When KAlSb4 (No. 62) is calculated with r2SCAN+rVV10 shifted to the HSE06 gap, the na(589 nm) is 4.09, the refractive index nb at 589 nm is 4.60 and the refractive index at 589 nm for light polarized along c is 4.02. When RaMnH9 (No. 194) is calculated with r2SCAN shifted to the HSE06 gap, the n(E ⊥ c) at 589 nm is 1.95 and the refractive index at 589 nm for light polarized along c is 2.00. When Cu3VTe2Se2 (Cmm2) is calculated with r2SCAN shifted to the HSE06 gap, the na(589 nm) is 4.37, the refractive index nb at 589 nm is 4.52 and the refractive index at 589 nm for light polarized along c is 4.61. We ran r2SCAN shifted to the HSE06 gap on α-tellurium dioxide and found that its n(E ⊥ c) at 589 nm is 2.24 and its refractive index at 589 nm for light polarized along c is 2.37. In experiments on it, the refractive index is 2.2565 (alpha-TeO2 (paratellurite), single crystal, at 639 nm, in the basal plane) and the refractive index is 2.3373 (paratellurite, at 1152 nm, along c, 298 K). When BaW2O4(PO4)2 (No. 14) is calculated with r2SCAN shifted to the HSE06 gap, the refractive index n at 3° from [100] (λ = 589 nm) is 1.81, the refractive index nb at 589 nm is 1.88 and the index of refraction at 589 nm almost perpendicular to the ab-plane is 1.97. When GdCrI6 (No. 5) is calculated with r2SCAN+U+rVV10 shifted to the HSE06 gap, the index of refraction at 589 nm almost perpendicular to the ab-plane is 2.73, the refractive index n at 5° from [100] (λ = 589 nm) is 2.84 and the refractive index nb at 589 nm is 2.92. We ran r2SCAN+rVV10 shifted to the HSE06 gap on BaAgCuSe2 (No. 67) and found that its na(589 nm) is 2.83, its refractive index nb at 589 nm is 3.28 and its refractive index at 589 nm for light polarized along c is 2.85. When Rb3Ac3PuS8 (No. 166) is calculated with r2SCAN+rVV10 shifted to the HSE06 gap, the n(E ⊥ c) at 589 nm is 2.28 and the refractive index at 589 nm for light polarized along c is 2.02. When CsAg2YBr6 (R3) is calculated with r2SCAN+rVV10 shifted to the HSE06 gap, the n(E ⊥ c) at 589 nm is 1.99 and the refractive index at 589 nm for light polarized along c is 2.00. When Cs2Hg2MnCl4 (I4/mmm) is calculated with r2SCAN+rVV10 shifted to the HSE06 gap, the n(E ⊥ c) at 589 nm is 2.05 and the refractive index at 589 nm for light polarized along c is 2.44. We ran r2SCAN shifted to the HSE06 gap on KMnTeO6 (P312) and found that its n(E ⊥ c) at 589 nm is 2.25 and its refractive index at 589 nm for light polarized along c is 2.27. When Cs2ZnGeTe4 (I-42m) is calculated with r2SCAN+rVV10 shifted to the HSE06 gap, the n(E ⊥ c) at 589 nm is 2.95 and the refractive index at 589 nm for light polarized along c is 3.22. When LiFeInF6 (No. 102) is calculated with r2SCAN+U shifted to the HSE06 gap, the n(E ⊥ c) at 589 nm is 1.51 and the refractive index at 589 nm for light polarized along c is 1.54. When CsBa2YBr8 (P2/m) is calculated with r2SCAN+rVV10 shifted to the HSE06 gap, the index of refraction at 589 nm for light polarized 21° from the c-axis is 1.81, the refractive index n at 37° from [100] (λ = 589 nm) is 1.82 and the refractive index nb at 589 nm is 1.84. We ran r2SCAN+rVV10 shifted to the HSE06 gap on BaYAgTe2S (No. 63) and found that its na(589 nm) is 3.28, its refractive index nb at 589 nm is 3.04 and its refractive index at 589 nm for light polarized along c is 2.93. We ran r2SCAN+U+rVV10 shifted to the HSE06 gap on TlCaVBr6 (C2/c) and found that its refractive index n at 31° from [100] (λ = 589 nm) is 2.08, its refractive index nb at 589 nm is 2.13 and its index of refraction at 589 nm for light polarized 32° from the c-axis is 2.17. We ran r2SCAN shifted to the HSE06 gap on La2NCl2F (No. 72) and found that its na(589 nm) is 2.07, its refractive index nb at 589 nm is 2.09 and its refractive index at 589 nm for light polarized along c is 2.14. When Cd3SeF4 (Cc) is calculated with r2SCAN shifted to the HSE06 gap, the index of refraction at 589 nm for light polarized 27° from the c-axis is 1.94, the refractive index nb at 589 nm is 1.95 and the refractive index n at 45° from [100] (λ = 589 nm) is 1.96. We ran r2SCAN shifted to the HSE06 gap on RbLi(NO3)2 (No. 15) and found that its index of refraction at 589 nm for light polarized 28° from the c-axis is 1.38, its refractive index nb at 589 nm is 1.65 and its refractive index n at 46° from [100] (λ = 589 nm) is 1.65. We ran r2SCAN shifted to the HSE06 gap on NaZnAs (No. 129) and found that its n(E ⊥ c) at 589 nm is 3.66 and its refractive index at 589 nm for light polarized along c is 3.40. When Li3Fe(BO3)2 (P-1) is calculated with r2SCAN+U shifted to the HSE06 gap, the index of refraction at 589 nm for light polarized 38° from the c-axis is 1.65, the refractive index n at 50° from [010] (λ = 589 nm) is 1.76 and the refractive index n at 22° from [100] (λ = 589 nm) is 1.79. We ran r2SCAN+rVV10 shifted to the HSE06 gap on AlSO2Cl3 (P-1) and found that its refractive index n at 33° from [010] (λ = 589 nm) is 1.59, its index of refraction at 589 nm for light polarized 36° from the c-axis is 1.68 and its refractive index n at 37° from [100] (λ = 589 nm) is 1.84. We ran r2SCAN+rVV10 shifted to the HSE06 gap on C10H12AgN7O3 (No. 2) and found that its refractive index n at 56° from [100] (λ = 589 nm) is 1.71, its refractive index n at 47° from [100] (λ = 589 nm) is 1.84 and its refractive index n at 30° from [010] (λ = 589 nm) is 1.86. When La3GeS6 (Cmc21) is calculated with r2SCAN+rVV10 shifted to the HSE06 gap, the na(589 nm) is 2.76, the refractive index nb at 589 nm is 2.67 and the refractive index at 589 nm for light polarized along c is 3.12.